Computed values

When orthorhombic MnCoSi (#62) is calculated with LDA (VWN), the magnetization M is 1.07 μB per atom.
When Mg2CdFeO4 (P4/mmm) (at 2.5 GPa) is calculated with PBE, the magnetization M is 0.38 μB per atom.
We ran HSE06 on YGdCuO4 (Cmcm) and found that its magnetization M is 1.00 μB per atom.
When FeCoNi (#44) is calculated with WC, the magnetization M is 1.59 μB per atom. Experimentally, Fe0.3333Co0.3333Ni0.3333 (alloy, Fm-3m) has a saturation moment per atom of 1.7 μB (5 K, SQUID magnetometry).
When Co4GePt (P-6m2) (on the lattice of Co4GeSi) is calculated with optB86b-vdW, the magnetization M is 0.77 μB per atom.
When NaNdS2 (#166) ((0001)-plane biaxial strain: -1%) is calculated with r2SCAN0+D4, the magnetization M is 0.75 μB per atom.
When La2CoAlO6 (P4/mmm) is calculated with RPBE, the magnetization M is 0.08 μB per atom.
When Sr2HfRuO6 (#123) is calculated with HSE06, the magnetization M is 0.20 μB per atom.
We ran PBE on a 2D sheet of ScVTe10 (under an in-plane biaxial strain of +1.6%) and found that its magnetization M is 0.06 μB per atom.
We ran r2SCAN on Cs2FeGaS4 (#5) ((001)-plane biaxial strain: -3%) and found that its magnetization M is 0.00 μB per atom.
We ran LAK on Ba2NiMoO6 (#225) (at the lattice parameters of Sr2NiMoO6) and found that its magnetization M is 0.20 μB per atom.
We ran PBEsol on HfVO4 (#115) (at the lattice parameters of HfSnO4) and found that its magnetization M is 0.17 μB per atom.